Simulation summary

[HSE06] Lu2ZrRh [#123], with the lattice vectors of Hf2ZrRh: theoretical band gap = 0.00 eV
[AM05] MoPt5 [P2/m]: theoretical band gap = 0.00 eV
[DSH] zinc-blende ZnSe, +3% strain applied along the [111] axis: theoretical band gap = 2.65 eV [measured: unstrained ZnSe (F-43m): band gap 2.82 eV]
[PBEsol+DMFT] RhAu2Zn4 [#139]: theoretical band gap = 0.00 eV
[HSE06] RbNa2SbSeS3 [#8], with the lattice vectors of CsNa2SbSeS3: theoretical band gap = 3.13 eV
[PBEsol] CuGeBi [#156]: theoretical band gap = 0.00 eV
[DD-r2SCANH] Ga4AlP4As [#44], (010) plane strained biaxially by -1.6%: theoretical band gap = 2.05 eV
[WC] AuCuGa2Te4 [#121]: theoretical band gap = 0.00 eV
[r2SCAN] HfPd2Mg [#194]: theoretical band gap = 0.00 eV
[AM05] KNaSn2Cl6 [R3]: theoretical band gap = 3.24 eV
[LDA] Sr2Ca2Ru4SiGe3 [I4mm], +2.4% biaxial strain in the (001) plane: theoretical band gap = 0.00 eV
[optB88-vdW] Ta2Nb3WC6 [#156]: theoretical band gap = 0.00 eV
[HSE06] Na4AuBr2Cl [#10]: theoretical band gap = 2.94 eV
[TM] CoMn7 [#225], with the lattice vectors of CoNi7: theoretical band gap = 0.00 eV
[HSE06] Hf5Cd [#123]: theoretical band gap = 0.00 eV
[HSE06] PdIn [#191]: theoretical band gap = 0.00 eV [measured: PdIn (B2, Pm-3m): band gap 0 eV (a metal, no gap)]
[GW (G₀W₀@PBE)] MgTe [#156]: theoretical band gap = 3.62 eV [measured: MgTe (phase not stated): band gap 3.49 eV]
[LDA] Zr2Zn2Ag2InAl [#115]: theoretical band gap = 0.00 eV
[HSE06] Li5NI2 [#71]: theoretical band gap = 3.49 eV
[HSE06] CsLiPtF6 [#149]: theoretical band gap = 5.09 eV
[LDA] zinc-blende SiGe, (110) plane strained biaxially by +1%: theoretical band gap = 0.37 eV [measured: Si0.5Ge0.5 (alloy, amorphous): optical gap 1.43 eV (film, hydrogenated a-Si,Ge:H, about 50 at.% Ge, magnetron sputtered, Tauc plot)]
[TM] HfSiCSn [R3m]: theoretical band gap = 0.00 eV
[SOGGA] MoMnIrSi [#44]: theoretical band gap = 0.00 eV
[HLE17] BTaO4 [#141]: theoretical band gap = 3.48 eV